Computed values

Q: What does LDA+SOC give for FrCdI2Cl (P4/mmm)?
A: The N(E) within ~0.4 eV of E$_{F}$ is 0.262 states/eV per atom, the shear modulus (VRH average) is 13.93 GPa, the Young's modulus (Voigt–Reuss–Hill average) is 36.42 GPa, the maximum zone-centre vibrational frequency of the computational cell is 220.9 cm⁻¹, the ν$_{H}$ is 0.307 and the polycrystalline P-wave velocity is 2.906 km s⁻¹.

Q: What does MGGAC give for Al$_{4}$InP$_{3}$As$_{2}$ (R3m, No. 160) (4.5 GPa)?
A: The theoretical minimum vertical band gap is 2.937 eV.

Task: estimate the WC result for L12 Pd$_{3}$Fe (+1.5% equibiaxial strain in (110)).
Answer: total magnetic moment per atom 1.07 μ_B/atom
Measurements on unstrained Pd3Fe (Pm-3m) find a saturation moment per atom of 1.1 μB (magnetic induction).

Task: estimate the PBEsol result for Ge$_{3}$Sn$_{2}$C$_{3}$ (Fmm2, No. 42).
Answer: lowest zone-center optical phonon frequency (negative if imaginary) 105.1 cm⁻¹

Task: estimate the PBEsol+D3(BJ) result for ZnSrBaSeO$_{6}$ (F-43m, No. 216).
Answer: formation energy per atom -1.97 eV per atom

Q: What does r2SCAN+D4 give for AgCuBi2S2Te2 (C2)?
A: The formation energy per atom is -0.16 eV per atom.

Task: estimate the r2SCAN result for AgLaF$_{4}$ (P4/mmm, No. 123) (remark: doubtful).
Answer: directional harmonic mean hole mass ⟨1/m$_{h}$*⟩⁻¹ 7.110 m_0

Task: estimate the PET-OMat-S (machine-learned potential) result for Co$_{2}$VTiP$_{2}$ (P-4m2, No. 115).
Answer: bulk modulus K 168 GPa

Task: estimate the SCAN+rVV10 result for phosphorus trifluoride (Ama2, No. 40) (remark: doubtful: the pseudopotential, basis or grid may have caused an error).
Answer: atomic volume 15.7 Å³ per atom

Task: estimate the r2SCAN+SOC result for Ir$_{2}$V$_{3}$Nb$_{3}$ (R32, No. 155).
Answer: atomic volume 15.3 Å³ per atom

Q: What does PBEsol give for BiCsSe$_{2}$ (R3m, No. 160) (remark: doubtful)?
A: The relative permittivity ε$_{r}$ (electronic contribution, averaged over directions) is 9.271 and the zero-frequency electronic refractive index (directional average) is 3.045.

Task: estimate the r2SCAN result for ecandrewsite (zinc metatitanate).
Answer: lattice parameter along the a axis 5.071 Å, c 13.87 Å, density 5.199 g/cm3, average distance from each atom to its closest neighbor 1.900 Å, minimum first-shell distance around Ti 1.871 Å and longest Ti–X distance (X = first-shell neighbor) 2.086 Å
In experiments on ZnTiO3 (R-3), a = 5.08, c = 13.933 Å (ilmenite) and the density is 5.16 g/cm³.

Task: estimate the CAM-B3LYP result for AlZnSbS (R3m, No. 160).
Answer: theoretical band-gap energy 3.13 eV

Q: What does PBEsol give for Zn$_{4}$CdS$_{3}$Te$_{2}$ (R3m, No. 160) (4 GPa)?
A: The lowest zone-center optical phonon frequency (negative if imaginary) is 22.61 cm⁻¹.

Q: What does HSE06 give for GaSc$_{2}$N$_{3}$ (I4/mmm, No. 139) (+2% equibiaxial strain in (001))?
A: The ε$_{zz}$ (z normal to the (001) plane) is -1.479 %.

Q: What does PBEsol give for Zn$_{2}$HgCdS$_{4}$ (R3m, No. 160)?
A: The Θ$_{D}$ (elastic) is 244.7 K.